First-principles data

PBEsol predicts that alpha-Pt2Si (+1.5% uniaxial deformation along [100]) has an average volume per atom of 15.3 Å^3/atom. When unstrained Pt2Si (I4/mmm) is measured, the volume is 15.49 Å³/atom (diffraction).
PBE+D3 predicts that cubic BAs (+2.25% isotropic strain within the (001) plane) has a calculated electronic band gap of 0.73 eV. In the lab, unstrained BAs (zincblende, F-43m) shows a band gap of 1.82 eV.
PBEsol predicts that ilmenite NaSbO3 (R-3) has a unit-cell edge length a of 5.335 Å, a lattice constant c of 16.02 Å, a crystallographic density Dx of 4.863 g/cm^3 and an average nearest-neighbor distance of 2.063 Å. As measured, it has a = 5.33, c = 15.98 Å (E2_2 (ilmenite type)) and a density of 4.8 g/cm³ (powder, commercial grade, about 95% pure).
MACE-MPA-0 (machine-learned potential) predicts that rocksalt SrS (-1% uniaxial deformation along [001]) has a strain energy per atom of 0.904 meV atom⁻¹ and a stress along the uniaxial loading direction (positive for tension) of -1.067 GPa.
r2SCAN predicts that alpha-LaC2 (P = 12 GPa) has a DOS within ~0.2 eV of EF of 0.291 states/eV per atom, a Fermi-surface average of vF of 8.114 10⁵ m/s, a Drude plasma energy ħω_p averaged over directions of 6.185 eV, a ħω_p,ab of 5.686 eV, a Drude plasma energy ħω_p along the c axis of 7.078 eV and a product of resistivity and electron mean free path, averaged over directions of 11.74 10⁻¹⁶ Ω m².
revPBE predicts that rocksalt RbCl has a calculated electronic band gap of 5.37 eV. Experiment gives RbCl (Fm-3m) a band gap of 8.3 eV.
r2SCAN+rVV10 predicts that TiMoN2 (Imm2, #44) (-0.8% isotropic strain within the (001) plane) has a strain energy per atom of 3.541 meV atom⁻¹ and an average in-plane normal stress (+ tensile, − compressive) of -6.934 GPa.
r2SCAN predicts that MgZnSe2 (R-3m) (+2.25% shear strain between [11-20] and [0001]) (remark: doubtful) has an effective mass of electrons of 0.25 mₑ.